Calculated properties

wurtzite gallium mononitride (space group P63mc, No. 186) by r2SCAN+D4 -> volume 11 Å³ per atom [experimental value: volume 11.52 Å³/atom (diffraction)]
CaZn2P2 (space group P-3m1, No. 164) by r2SCAN-L -> volume 19 Å³ per atom [experimental value: volume 19.31 Å³/atom (diffraction)]
Nb5Ge3 (space group I4/mcm) by r2SCAN0 -> volume 16 Å³ per atom
Ba2CoWO6 (space group Fm-3m) by B3LYP -> volume 14 Å³ per atom [experimental value: volume 13.30 Å³/atom (diffraction)]
NaCl-type dysprosium monoarsenide by r2SCANh -> volume 24 Å³ per atom [experimental value: volume 24.14 Å³/atom (diffraction)]
δ-aluminium oxide hydroxide (space group Pmn21, No. 31) by revPBE+D3 -> volume 7 Å³ per atom [experimental value: volume 7.05 Å³/atom (diffraction)]
rocksalt lithium bromide (space group Fm-3m, No. 225) by optB86b-vdW -> volume 20 Å³ per atom [experimental value: volume 20.81 Å³/atom (diffraction)]
NaSb (space group P21/c, No. 14) by HSE06+D3 -> volume 27 Å³ per atom [experimental value: volume 29.80 Å³/atom (diffraction)]
SrMn2As2 (space group P-3m1, No. 164) by SCAN -> volume 23 Å³ per atom
cotunnite-type barium diiodide by PBE+D3 -> volume 41 Å³ per atom [experimental value: volume 42.18 Å³/atom (diffraction)]
CsDyCdSe3 (space group Cmcm, No. 63) by optB88-vdW -> volume 31 Å³ per atom [experimental value: volume 31.00 Å³/atom (153 K, diffraction)]
chalcopyrite ZnSnAs2 (space group I-42d) by vdW-DF3-opt2 -> volume 26 Å³ per atom [experimental value: volume 25.04 Å³/atom (diffraction)]